[LDA+U] MgPtO2 (R-3m): near-Fermi-level density of states (DOS, window half-width ≈ 0.2 eV) = 1.228 states/eV per atom, average v_F = 1.701 10⁵ m/s
[DFT (PBE)] GaAl2N3 (P3m1), -0.75% biaxial strain in the (10-10) plane: calculated E_g = 2.8 eV; vs measured: GaAl2N3 (alloy, P63mc): band gap = 4.87 eV (film, optical transmittance and reflectance)
[DFT (r2SCAN)] TaAg (P4/nmm): a = 3.402 Å, c-axis lattice parameter = 6.122 Å, theoretical density = 13.53 g/cm^3, average distance from each atom to its closest neighbor = 2.794 Å, minimum first-shell distance around Ta = 2.788 Å, largest Ta–ligand distance in the first coordination shell = 3.402 Å
[DFT (PBE)] ordered Zn0.5Cd0.5Te (P-4m2), +2.4% biaxial strain in the (001) plane: calculated E_g = 0.6 eV
[MACE-MPA-0 (machine-learned potential)] ordered Sn0.25Ge0.5Si0.25O2 (Pmmm): B_0 = 211 GPa
[CHGNet 0.3.0 (machine-learned potential)] Zr3CN2 (Immm), -1% uniaxial strain along [001]: energy difference ΔE with respect to the unstrained lattice = 0.656 meV atom⁻¹, tension-positive uniaxial stress = -1.790 GPa
[DFT (r2SCAN)] ZrTa2C3 (P2/m): theoretical density = 11.60 g/cm^3, average distance from each atom to its closest neighbor = 2.250 Å, a = 5.557 Å, unit-cell edge length b = 3.206 Å, c-axis lattice parameter = 7.859 Å, lattice parameter β (conventional cell) = 90.15 °
[PET-OMAD-S+D3(BJ) (machine-learned potential)] BiSbSeTe2 (R3m), +1.5% biaxial strain in the (0001) plane: energy difference ΔE with respect to the unstrained lattice = 2.102 meV atom⁻¹, mean in-plane stress (negative in compression) = 0.788 GPa
[DFT (PBEsol)] ordered GaP0.125As0.75Sb0.125 (Pmm2), +1% biaxial strain in the (001) plane: volume = 23 Å3/atom
[DFT (LDA)] SrSnGe2 (P4/mmm), at 0.5 GPa (remark: doubtful): near-Fermi-level density of states (DOS, window half-width ≈ 0.2 eV) = 0.512 states/eV per atom, average v_F = 5.506 10⁵ m/s
[DFT (PBE)] cubic perovskite KNiF3 (Pm-3m), -1.5% biaxial strain in the (001) plane: calculated E_g = 1.5 eV; vs measured: unstrained KNiF3 (cubic perovskite, Pm-3m): band gap = 6.2 eV (approximate value)
[HSE06@PBE] Pb2Bi2Se5 (P-3m1), +1% biaxial strain in the (0001) plane: calculated minimum vertical band gap = 0.759 eV
[r2SCAN+D3(BJ)] HfPtS2Se2 (P3m1), +2% uniaxial strain along [1-100], other dimensions held: hole effective mass m_h* harmonically averaged over directions = 1.373 m₀, energy difference ΔE with respect to the unstrained lattice = 4.031 meV atom⁻¹, tension-positive uniaxial stress = 2.960 GPa
[DFT (LDA)] Rb3TaNb2O9 (Cm): electron effective mass = 0.50 m₀
[DFT (PBE)] Ga4N3Cl3, atomically thin sheet: hole effective mass m_h* harmonically averaged over directions = 2.311 m₀
[DFT (PBEsol)] Ga3ScO6 (Cm): volume = 11 Å3/atom